DFT results

r2SCAN meta-GGA gives the (11-20) surface of YAlO3 (R-3c) (5.3 Å film) a conduction band minimum below the vacuum level of 1.93 eV.

r2SCAN meta-GGA predicts that a slab cut parallel to the (010) plane of CrAs (t ≈ 7 Å, outermost As atoms replaced with P) has a net magnetization of 1.50 μ_B/atom.

DFT (PBEsol) gives In3Al6CN8 (P1) (intermediate pair) (remark: doubtful: the reference from which the result counts may be unsound) a pair interaction energy E_int (negative values indicate attraction) of -0.426 eV.

DFT (PBE) gives ZrSnO4 (I4_1/a) (remark: doubtful: the cell and its end members may not have kept one structure) an energy of mixing ΔE_mix (reference states: ZrO2 and SnO2, both in space group P42/nmc) of -15.14 meV/atom.

PBE+D3(BJ) gives BiSbS2Te (Cm) a unit-cell edge length a of 7.065 Å, a b lattice parameter of 4.079 Å, a c of 9.697 Å, a volumetric mass density of 6.399 g cm⁻³, a mean distance to the closest neighbouring atom of 2.799 Å and an average distance from S to its 3 nearest neighbors of 2.720 Å.

r2SCAN meta-GGA predicts that a neutral Cu interstitial (Cu(i)) in AgBiMo2O8 (I-4) (calculated in a cell of 24 atoms) (remark: doubtful) has a M_tot per cell of 1 Bohr magnetons.

PBE+D3(BJ) gives HfSnS4 (C2/m) a unit-cell edge length a of 13.12 Å, a b lattice parameter of 3.624 Å, a c of 6.358 Å, a volumetric mass density of 5.284 g cm⁻³, a mean distance to the closest neighbouring atom of 2.549 Å and an interaxial angle β in the conventional cell of 117.8 degrees.

PBE+D4 gives NiAs-type MgTe (P63/mmc) a formation energy per atom of -0.89 eV per atom. When MgTe (phase not stated) is measured, the formation enthalpy is -50 kcal/mol (298 K).

rev-vdW-DF2 gives a neutral S antisite on the Sn site (S(Sn)) in SnMoS4 (P-6m2) (+2.4% biaxial (0001) strain, 24-atom supercell, elemental reference states) an energy of formation of 2.38 eV.

r2SCAN meta-GGA gives a B-on-C substitution (B(C)) (site 4 of 5) in Al4HfZrC5 (R3m) (site fraction 1/15) an energy of substitution of 2.56 eV.

DFT (PBE) predicts that TaTi3 (Fm-3m) has a net magnetization of 0.30 μ_B/atom.

r2SCAN meta-GGA gives Te2MoO9 (P-3m1) an effective mass of electrons of 0.25 m_e.

DFT (PBEsol) gives MoFe2B4(001) (Immm) (6.2 Å thick layer) an electronic density of states near the Fermi level (within about 0.2 eV) of 0.577 states/eV per atom, a spin polarization near EF of -26.16 % and a highest spin magnetic moment among all atomic sites of 1.450 Bohr magnetons.

SevenNet-l3i5 (machine-learned potential) gives ordered Hf0.5Zr0.5N (P-6m2) a lowest q = 0 optical phonon frequency ν_opt (minus sign if imaginary) of 147.7 cm-1.

SCAN gives ordered Sn0.5Ge0.5S1.25Se0.75 (Cm) (remark: doubtful: it includes the strain energy of another functional's geometry) an energy of mixing ΔE_mix (reference states: Sn4S5Se3 and Ge4S5Se3, both in space group Cm) of 7.134 meV/atom.

DFT (PBEsol) gives Ni3Sn4 (C2/m) an electronic density of states near the Fermi level (within about 0.2 eV) of 0.403 states/eV per atom.

r2SCAN meta-GGA predicts that Ge2Si (P3m1) has a unit-cell edge length a of 3.934 Å and a c of 19.51 Å.

MACE-MPA-0 (machine-learned potential) gives ZrPtSi2 (Pmn2_1) (remark: without LO-TO splitting) a maximum zone-center phonon frequency (no LO-TO splitting) of 315 cm-1.

revTPSS gives a Ge-on-P substitution (Ge(P)) in cubic Ca3PCl3 (site fraction 1/4) a M_tot per cell of 1 Bohr magnetons and a highest spin magnetic moment among all atomic sites of 0.287 Bohr magnetons.

rSCAN predicts that a two-dimensional (2D) nanosheet of ordered Sn0.25Ge0.75S0.375Se0.625 (Pm) (2 monolayers) (remark: doubtful: the reference from which the result counts may be unsound) has an ionisation energy of 4.88 eV.

mBJ gives a neutral missing O atom (v(O)) (next to 1 Ge, 1 Si and 1 Sn) in ordered Sn0.25Ge0.5Si0.25O2 (Cmmm) (calculated in a cell of 24 atoms) a theoretical largest Eg near the Fermi energy of 2.898 eV and a theoretical E_gap (HOMO-LUMO) of 2.898 eV.

DFT-LDA predicts that Al2Ga4Se3S3 (Cm) has a hole effective mass mh* harmonically averaged over directions of 0.353 m_e.

vdW-DF2 gives a two-dimensional (2D) nanosheet of ordered GaTe0.5Se0.5 (R3m) (3 monolayers) a theoretical minimum vertical band gap of 0.569 eV. Experiment gives GaTe0.5Se0.5 (alloy, monoclinic, C2/m) a band gap of 1.8 eV (nanostructure, photoluminescence).

DFT (PBE) predicts that ordered Hf0.5Zr0.5MoW (Imm2) has a formation energy per atom of -0.15 eV per atom.

PBEsol+D3 predicts that KI(110) (Pm-3m) (12.3 Å thick layer) has an ionisation energy of 5.08 eV. Experiment gives KI (Fm-3m) an ionisation energy of 7.19 eV (photoelectric threshold).

vdW-DF2 gives ilmenite CdSnO3(0001) (20.0 Å thick layer) an ionisation energy of 6.61 eV.

DFT (PBE) predicts that Sn5Sb(010) (Cm) (9.1 Å thick layer) has an E_vac − EF of 4.10 eV.

r2SCAN meta-GGA predicts that ordered Zn0.5Cd2.5WN4 (P1) has a volumetric mass density of 7.735 g cm⁻³, a mean distance to the closest neighbouring atom of 2.004 Å, a unit-cell edge length a of 5.692 Å, a b lattice parameter of 5.987 Å, a c of 6.975 Å and an average distance from Zn to its 4 nearest neighbors of 2.052 Å.

DFT-LDA predicts that TiMoPt2Ni2(010) (Cm) (8.2 Å thick layer) has a theoretical band-gap energy of 0.00 eV.

vdW-DF-C09 predicts that ZrSeTe (P3m1) has a cell volume per atom of 27.1 Å³ per atom.

optB88-vdW predicts that BaN2(010) (C2/c) (6.5 Å thick layer) has a specific surface energy of 0.83 J/m2.

r2SCAN+D3(BJ) predicts that As substituting for Te (site 3 of 6) in BiSb3Te6 (P1) (1 in 18) has a unit-cell edge length a of 4.268 Å, a b lattice parameter of 7.403 Å, a c of 10.67 Å, an average nearest-neighbor distance at the 6-coordinate dopant site of 3.015 Å and a relative change in volume per atom of -2.288 %.